Calculated properties

crystal	space group	theory	V/N [A^3/atom]	measured
AuGe2SiP4	Fmm2, No. 42	SevenNet-0 (machine-learned potential)	21.0	-
rock-salt cadmium sulphide	-	TM	20.0	CdS (F-43m): volume 24.81 Å³/atom (diffraction)